Computed values

Calculations on a two-dimensional structure of 1T-hafnium(IV) sulfide (thickness 1 layer) with HSE06@PBE yield a calculated bandgap of 2.13 eV. Measurements on bulk HfS2 (1T layered, P-3m1) find a band gap of 2.0 eV.
Calculations on a (110) film of PbSe (about 9 Å thick) with HSE06@PBE yield a calculated bandgap of 1.60 eV.
With DFT-PBEsol, we obtain for the (100) surface of LiP5 (Pna21) (5.3 Å film) a calculated bandgap of 0.65 eV.
With DFT-HSE06, we obtain for the SiGe₃(010) surface (Imm2, No. 44) (6.5 Å film with H-terminated surfaces) a calculated bandgap of 1.58 eV.